Calculated properties

Task: estimate the HSE result for B$_{4}$O$_{7}$Sr [C2, monoclinic].
Answer: magnetic moment 0.00 μB/atom

Q: What does r2SCAN+DMFT at 600 K with a fixed double counting, paramagnetic give for AlFeSc [Imma, orthorhombic] (double counting: fixed, bands: r2scan, kelvin: 600)?
A: The paramagnet's gap by DMFT is 0.0 eV, the paramagnet's largest lasting local moment along one axis by DMFT is 1.10 μB and the largest instantaneous local moment along one axis by DMFT is 2.01 μB.

Task: estimate the r²SCAN result for Ru3Ge [P21/m].
Answer: magnetic moment 0.00 μB/atom

Q: What does r²SCAN give for AlDy$_{2}$O$_{5}$Rb [P2, monoclinic]?
A: The density is 6.26 g/cm³.

As measured, B4Cr (Pnnm) has a density of 4.25 g/cm³ (theoretical density).
Task: estimate the r²SCAN result for B$_{4}$Cr [Pnnm, orthorhombic].
Answer: density 4.34 g/cm³, energy above competing phases -61 meV/atom, cohesive energy 5.92 eV/atom and states at Fermi level 0.07 per eV per atom

Task: estimate the r2SCAN+rVV10 result for Nb4P3N [R3m].
Answer: volume 14.5 Å³/atom

Q: What does r²SCAN give for Al$_{9}$Mn$_{2}$ [P2$_{1}$/c, monoclinic]?
A: The largest atomic moment is 2.04 μB, the magnetisation is 0.00 T, the size of the spin polarisation at Fermi level is 0.00 % and the lead of parallel spins over the best other order is -49 meV per magnetic atom.

Task: estimate the r²SCAN result for GaMn$_{3}$ [Pm$\bar{3}$m, cubic].
Answer: volume 14.2 Å³/atom

Q: What does r2SCAN+U+rVV10 give for AgFeO$_{4}$Se [Pca2$_{1}$, orthorhombic]?
A: The theoretical band gap is 1.35 eV.

Task: estimate the r²SCAN result for Al$_{10}$CoMn$_{3}$ [P6$_{3}$/mmc, hexagonal].
Answer: density 4.09 g/cm³, energy above competing phases -7 meV/atom, cohesive energy 3.88 eV/atom and states at Fermi level 0.35 per eV per atom

Task: estimate the HSE06 fit to orders result for Cu$_{2}$O$_{4}$Zn [Fd$\bar{3}$m, cubic] (transition: Curie).
Answer: mean-field Curie temperature by the fit to orders in HSE06 364 K, Curie-Weiss temperature by the fit to orders in HSE06 364 K, magnon bandwidth by the fit to orders in HSE06 158 meV and spin-wave stiffness by the fit to orders in HSE06 44 meV Å²

Q: What does r2SCAN+U give for PtVO2 [C2/m]?
A: The formation energy is -1.70 eV/atom.

Q: What does r2SCAN+U give for CaMn$_{3}$O$_{12}$Tc$_{4}$ [Im$\bar{3}$, cubic]?
A: The magnetisation with spins free to turn is 0.54 T.

In the lab, NTh (Fm-3m) shows a volume of 17.01 Å³/atom (diffraction).
Task: estimate the DFT-LDA result for rock-salt NTh.
Answer: volume 16.6 Å³/atom

Task: estimate the r²SCAN result for AsNbPV [P2$_{1}$/m, monoclinic].
Answer: density 6.44 g/cm³, energy above competing phases 59 meV/atom, cohesive energy 5.16 eV/atom and states at Fermi level 0.34 per eV per atom

Task: estimate the r²SCAN result for ScNbV4In2 [P4/mmm].
Answer: volume 17.9 Å³/atom

Q: What does a test of r2SCAN+U's magnetic order (no splitting calculated) give for Cu$_{3}$Mo$_{2}$O$_{9}$ [P$\bar{1}$, triclinic] (remark: not an altermagnet)?
A: The mean altermagnetic splitting in HSE06 is 0.000 eV.

Task: estimate the r2SCAN+rVV10 result for AlMgSb [P3, trigonal].
Answer: volume 24.5 Å³/atom

Task: estimate the r2SCAN+rVV10 result for Pd2Au2MoTe5 [P-1].
Answer: formation energy -0.22 eV/atom

Q: What does r²SCAN give for AlLaSr [Cmcm, orthorhombic]?
A: The density is 3.61 g/cm³, the energy above competing phases is 63 meV/atom, the cohesive energy is 3.35 eV/atom and the states at Fermi level is 0.92 per eV per atom.

Task: estimate the r²SCAN result for Ge$_{2}$TaV [P2$_{1}$, monoclinic] (NSP calculation).
Answer: volume 15.5 Å³/atom

Q: What does r2SCAN+U give for NiO$_{4}$Rh$_{2}$ [Imma, orthorhombic]?
A: The volume is 11.0 Å³/atom.

Task: estimate the r2SCAN+rVV10 result for Ta2VBi [P21/m].
Answer: formation energy 0.04 eV/atom

Task: estimate the r²SCAN result for NaPSr [Pnma, orthorhombic].
Answer: relative energy of the half-Heusler form 9 meV per atom